- indium gallium aluminum phosphide (InGa4AlP6) [P3m1, No. 156]: PBEsol theoretical lowest direct bandgap 0.916 eV
- InAl2NP2 [I-4m2]: HSE06 theoretical lowest direct bandgap 1.057 eV
- Ba2ZrPtO6 [Fm-3m]: HSE06 theoretical lowest direct bandgap 3.274 eV
- hafnium zirconium oxide (HfZr2O6) [Cm, No. 8]: LDA theoretical lowest direct bandgap 3.939 eV
- B6P [R-3m, No. 166], under an applied pressure of 15 GPa: PBEsol theoretical lowest direct bandgap 2.406 eV
- GaY2ScN4 [Cm]: DD-PBE0 theoretical lowest direct bandgap 2.150 eV
- lithium aluminum tantalum oxide (LiAl2TaO6) [Pnnm, No. 58]: HSE06 theoretical lowest direct bandgap 5.508 eV
- CaAl2Te4 [I422]: B1WC theoretical lowest direct bandgap 2.296 eV
- Ga2ZnSiAs4 [I-42m, No. 121], (100) in-plane biaxial strain of -1%: optB86b-vdW theoretical lowest direct bandgap 0.729 eV
- ZnGeTeO6 [P312]: HSE06 theoretical lowest direct bandgap 4.071 eV
- LuHfSbO6 [P312], on the lattice of LaHfSbO6: HSE06 theoretical lowest direct bandgap 4.660 eV
- indium aluminum phosphide (InAlP2) [P-4m2, No. 115], under an applied pressure of 1 GPa: LDA theoretical lowest direct bandgap 1.288 eV; vs experimental value: Al0.5In0.5P (alloy, F-43m): smallest direct gap = 2.61 eV (film, 6e+17 carriers per cm³, p-type cladding layer in laser structure, photoreflectance)
- bismuth oxide (Bi4O7) [P-1, No. 2], (001) in-plane biaxial strain of +2%: HSE12+SOC theoretical lowest direct bandgap 2.683 eV; vs experimental value: unstrained Bi4O7 (P-1): band gap = 1.89 eV (optical gap quoted from earlier work)
- wurtzite MgTe, under an applied pressure of 1 GPa: PBEsol theoretical lowest direct bandgap 2.502 eV; vs experimental value: MgTe (β, wurtzite, P63mc) at ambient pressure: band gap = 3.49 eV (direct)
- SbAsN6 [R3, No. 146]: PBEsol theoretical lowest direct bandgap 0.790 eV
- lithium sodium tantalum sulfide (Li2NaTaS4) [P-42m, No. 111], (001) in-plane biaxial strain of +3%: PBEsol theoretical lowest direct bandgap 3.316 eV